DFT results

compound	symmetry	system	method	remark	result	expt.
Mg5S4Se(100) slab	I4/mmm, #139	t_film = 3.7 Å	DFT-HSE06	-	theoretical VBM–CBM gap 2.7 eV	-
ScTi3In3(10-10) slab	P6_3/m, #176	t_film = 14.2 Å	DFT-HSE06	-	workfunction 3.6 eV	-
Au6Ag5In(001) slab	Immm, #71	t_film = 6.1 Å	DFT-PBEsol	-	surface energy 1.2 J m-2	-
VCr5Pd2	P-4m2, #115	-	DFT-r2SCAN	-	formation energy 0.4 eV/atom	-
ScMnSi	P4/nmm, #129	-	MACE-MPA-0 (machine-learned potential)	-	second-order elastic constant C44 63.27 GPa; Poisson's ratio (Voigt–Reuss–Hill average) 0.252; isotropic aggregate V_P 6.377 km/s; aggregate shear-wave velocity V_S 3.673 km/s; θ_D from elastic constants 480.5 K	-
δ-Pd2Al3	-	Pb at the Pd position, 5.56% Pb-doped	DFT-r2SCAN	-	cell parameter a 4.259 Å; c 5.175 Å; average distance from the dopant site to its 11 nearest neighbors 2.900 Å; volume change per atom 2.263 %	-
Ga7Te10	R32	-	AM05	doubtful: it includes the strain energy of another functional's geometry	formation energy -0.3 eV/atom	formation enthalpy = -958 kJ/mol (relying on a tabulated enthalpy of Ga₂Te₃, at 298 K, by the electromotive force method)
IrTe5	-	thin film exposing the (010) face, ~8 Å thick, outermost Te replaced by Se	DFT-r2SCAN	-	workfunction 5.3 eV	-